## InGaAlSb3 (P1), P1 order with 62% unlike pairs
r²SCAN results
theoretical band gap: 0.7 eV

## FeOCl-type titanium nitride bromide, -0.75% biaxial strain in the (001) plane
LDA+U results
remark: doubtful
effective mass of electrons: 0.44 m₀

## Ba2ZrTiO6 (P4/mmm), at 4 GPa
PBEsol results
theoretical smallest valence-to-conduction band gap at the same k-point: 2.014 eV

## PbGeSiO6 (P2)
r²SCAN results
mass density: 4.247 g cm⁻³
average nearest-neighbour interatomic distance: 1.702 Å
lattice constant a: 5.409 Å
length of lattice vector b: 6.008 Å
c lattice constant: 5.516 Å
interaxial angle β in the conventional cell: 118.2 deg

## In2NiSn (P3m1)
PBE results
mass density: 7.393 g cm⁻³
average nearest-neighbour interatomic distance: 2.822 Å
lattice constant a: 3.393 Å
c lattice constant: 9.168 Å
mean bond length between the Ni site and its 6 nearest neighbours: 2.647 Å

## ScV6GaGe5 (P-6m2)
PBE results
magnetization M: 0.0 Bohr magnetons per atom

## V2SiN2S2 (P-6m2)
PBEsol results
remark: without LO-TO splitting
highest phonon wavenumber at q = 0 (without LO–TO splitting): 932 1/cm

## BaPbHf2O6 (P4/mmm), -1.5% biaxial strain in the (001) plane
HSE06@PBE results
theoretical band gap: 4.9 eV

## TiMo2SnS8 (C2/m), +2.25% uniaxial strain along [100], other dimensions held
PBEsol results
average nearest-neighbour interatomic distance: 2.420 Å
shortest Mo nearest-neighbour distance: 2.396 Å
maximum distance from Mo to its first-shell neighbors: 2.414 Å

## In3GaBi4 (Pmm2), +2.4% biaxial strain in the (100) plane, other dimensions held
PBEsol results
average nearest-neighbour interatomic distance: 3.084 Å
shortest Bi nearest-neighbour distance: 3.047 Å
maximum distance from Bi to its first-shell neighbors: 4.021 Å

## Sn5MgS6 (P4mm)
r2SCAN+rVV10 results
ΔHf: -0.6 eV per atom

## TiRuIr2Si8 (Cmmm), at 12 GPa
PBE results
density of electronic states g(E) within roughly 0.4 eV on either side of the Fermi level: 0.302 states/eV per atom

## GeSSe (P3m1)
PBE+D3(BJ) results
remark: without LO-TO splitting
highest phonon wavenumber at q = 0 (without LO–TO splitting): 350 1/cm

## V3B4 (Immm), -0.8% biaxial strain in the (001) plane
MACE-MPA-0 (machine-learned potential) results
atomic volume: 9 Å3/atom
experiment: unstrained V3B4 (Immm): volume 8.52 Å³/atom (diffraction)

## SrZn2Ge2 (I4/mmm)
PBEsol+D3(BJ) results
remark: doubtful: it includes the strain energy of another functional's geometry
ΔHf: -0.4 eV per atom

## Ge9Si (I-4m2), +1.5% shear strain between [100] and [001]
Tersoff (force field) results
E(ε) − E(0): 1.057 meV atom⁻¹
stress in shear: 1.010 GPa

## TiBiFe2O6 (R3), +1.6% uniaxial strain along [1-100]
PBEsol results
remark: not the ground state
magnetization M: 0.9 Bohr magnetons per atom

## HfTi2Nb2N5 (R3m), -3% uniaxial strain along [11-20]
PBEsol results
atomic volume: 10 Å3/atom

## GaAlBN3 (P3m1), at 2.5 GPa
PBEsol results
hole effective mass (harmonic mean over directions): 0.571 m₀

## defect chalcopyrite cadmium gallium sulfide
SCAN results
ΔHf: -0.8 eV per atom

## GeBi2Sb2Te7 (P3m1)
GLLB-SC results
effective mass of electrons: 0.13 m₀

## Ti3Ni3GeSi2 (P-62m), at 12 GPa
PBEsol results
lattice constant a: 5.956 Å
c lattice constant: 3.618 Å
mass density: 6.699 g cm⁻³
average nearest-neighbour interatomic distance: 2.364 Å

## SnHf2N4 (Imma), on the lattice of SnGe2N4
PBE results
theoretical smallest valence-to-conduction band gap at the same k-point: 1.990 eV

## Ni2Cu3Al3 (P4mm), at 15 GPa
r²SCAN results
density of electronic states g(E) within roughly 0.2 eV on either side of the Fermi level: 0.346 states/eV per atom